First-principles data

Mg3VO4 in No. 13, -2.4% (100) biaxial strain by r²SCAN+rVV10 → volume 9.0 Å³/atom
Au2AgCuIn2 in No. 5 by LDA (remark: doubtful: it includes the strain energy of another functional's geometry) → energy of formation -0.09 eV/atom
ZnAl3 in No. 65 by HSE06 → density of states within about 0.2 eV of the Fermi level 0.306 states/eV per atom, mean Fermi velocity 12.53 10⁵ m/s
Hf3Se3S2Te in No. 1 by r²SCAN+rVV10 (remark: doubtful: it includes the strain energy of another functional's geometry) → energy of formation -1.56 eV/atom
MnPtNi4 in No. 65, uniaxial strain ε = -1.5% along [100] by r2SCAN (remark: without LO-TO splitting) → top optical phonon 270 cm-1
PdAgCu in No. 156 by PBEsol (remark: without LO-TO splitting) → top optical phonon 229 cm-1
YTeF in No. 186, with the lattice vectors of YSeF by SCAN+rVV10 → calculated smallest direct gap 1.957 eV
CaMg5Se6 in No. 12, +0.5% (100) biaxial strain by SevenNet-l3i5+D3(BJ) (machine-learned potential) → energy relative to the unstrained cell 0.385 meV/atom, mean in-plane stress, positive in tension 0.581 GPa
Cd4SSe3 in Pm, +1.6% biaxial strain in the (001) plane, other dimensions held by PET-OMat-S (machine-learned potential) → energy relative to the unstrained cell 4.757 meV/atom, mean in-plane stress, positive in tension 1.578 GPa
HfSn2S5Se in No. 156 by rVV10 (remark: without LO-TO splitting) → top optical phonon 328 cm-1
K2SnBrI3 in No. 71 by LDA → mean electron mass 0.10 m_e
La2CrCoO6 in No. 148 by MACE-MPA-0 (machine-learned potential) → highest zone-centre vibration of the computed cell 435.6 cm⁻¹, energy of mixing from LaCoO3 and LaCrO3 in the R-3c structure -0.654 meV/atom
Sc5SbAs4 in No. 71 by SevenNet-0 (machine-learned potential) (remark: without LO-TO splitting) → top optical phonon 205 cm-1
cadmium metaniobate in No. 12 by CHGNet 0.3.0 (machine-learned potential) → lowest optical phonon at the zone centre (negative if imaginary) 71.75 cm⁻¹
IrRh2Zn in No. 65 by HSE12 → calculated band gap 0.00 eV
C15 NbCr2, uniaxial strain ε = -0.8% along [001] by r2SCAN → lowest optical phonon at the zone centre (negative if imaginary) 196.4 cm⁻¹
BaPd2As2 in P4/mmm by PBEsol → resistivity times mean free path, ρλ (along c) 29.50 10⁻¹⁶ Ω m²
Er2BiN2 in No. 139 by r2SCAN → volume 19.5 Å³/atom
HfPtSi in No. 216, uniaxial strain ε = -2% along [001] by PBEsol → volume 18.3 Å³/atom; vs measured: unstrained HfPtSi (Pnma): volume = 15.91 Å³/atom (diffraction)
MgZn4SeS2Te2 in No. 8 by r2SCAN → highest zone-centre vibration of the computed cell 337.5 cm⁻¹, energy of mixing from MgZn4Se3Te2 and MgZn4S3Te2 in the Cm structure -5.863 meV/atom
ZnCd2HgS4 in No. 111 by HSE06 (remark: without LO-TO splitting) → top optical phonon 297 cm-1
V3Ag in No. 223 by r2SCAN → density of states within about 0.2 eV of the Fermi level 1.005 states/eV per atom, spin polarisation near the Fermi level 26.35 %, largest spin moment on one atom 0.568 μB
Ga6PSb5 in No. 156 by PBEsol (remark: without LO-TO splitting) → top optical phonon 336 cm-1
RbTlBa2Cl6 in No. 146 by PET-OMAD-S (machine-learned potential) → energy of formation -2.09 eV/atom